First-principles data

| Compound | Symmetry | System | Functional | Remark | Result | lab value |
|---|---|---|---|---|---|---|
| monticellite (MgCaSiO4) | Pnma, No. 62 | - | LDA | - | effective isotropic shear modulus μ 60.0 GPa; isotropic Young's modulus 154 GPa; Poisson's ratio of a randomly oriented polycrystal 0.283; c11 163 GPa; c12 86.2 GPa; c13 68.9 GPa | shear modulus 55.2 GPa (monticellite (olivine), single crystal, 298 K, isotropic average) |
| AgSbO3 | Fd-3m | on the r2SCAN structure | LC-ωPBE | - | calculated energy band gap 7.62 eV | optical gap 2.3 eV (at room temperature, by spectroscopic ellipsometry, on a polished pressed pellet) |
| perovskite ScSmO3 | - | - | vdW-DF2 | 4f levels left out | calculated energy band gap 4.26 eV | ScSmO3 (Pnma): optical gap 5.55 eV (from extrapolating the direct absorption edge, at an unstated temperature, by spectroscopic ellipsometry, on a film) |
| calcite-type FeBO3 | R-3c | - | PBE+D3 | D3 may have made this false; the highest polar mode's | long-wavelength transverse optical (TO) phonon frequency 1159 cm^-1 | - |
| Mn5Si3O12 garnet | - | - | r²SCAN+rVV10 | in the listed cell's axes, as a mean over any domains of the calculated I4_1/a structure | c11 226 GPa; c12 137 GPa; c13 137 GPa; c33 226 GPa; c44 46.0 GPa; c66 46.0 GPa | - |
| CoP3 | Im-3, No. 204 | - | r²SCAN+rVV10 | - | cohesive energy per atom 4.43 eV/atom | - |
| Co2Sc | Fd-3m, No. 227 | - | revPBE | - | enthalpy of formation -0.34 eV/atom | formation enthalpy -97.49 kJ/mol, or -0.3368 eV/atom (powder, direct synthesis calorimetry) |
| perovskite CuKF3 | I4/mcm, No. 140 | - | optB86b-vdW | - | spin moment per Cu atom 0.58 Bohr magnetons | ordered moment 0.49 μB (for Cu) |
| CuFeS2 | I-42d | - | r²SCAN | - | cohesive energy per atom 4.16 eV/atom | - |
| CuLaOTe | P4/nmm, No. 129 | - | r²SCAN | - | lattice parameter a 4.177 angstrom; c 9.367 angstrom | a = 4.181, c = 9.344 Å |
| trirutile CoSb2O6 | - | - | r²SCAN+rVV10 | - | lattice parameter a 4.646 angstrom; c 9.318 angstrom | a = 4.65, c = 9.276 Å (trirutile) |
| marshite (CuI) | - | - | r²SCAN+D4 | - | low-frequency dielectric constant 7.0 | static permittivity 6.5 (experimental value quoted from Hanson et al.) |
| BaN6 | P21/m, No. 11 | - | PBEsol | - | high-frequency relative permittivity 3.17 | - |
| wurtzite MgTe | - | - | LAK | - | enthalpy of formation -0.97 eV/atom | formation enthalpy -208 kJ/mol, or -1.08 eV/atom (powder, tabulated experimental enthalpy) |
| TiS3 | P21/m, No. 11 | based on the r²SCAN-rVV10 crystal structure | r²SCANh | - | calculated energy band gap 1.07 eV | band gap 1.3 eV |
| VNdO4 | I41/amd, No. 141 | - | r²SCAN0 | - | enthalpy of formation -3.31 eV/atom | - |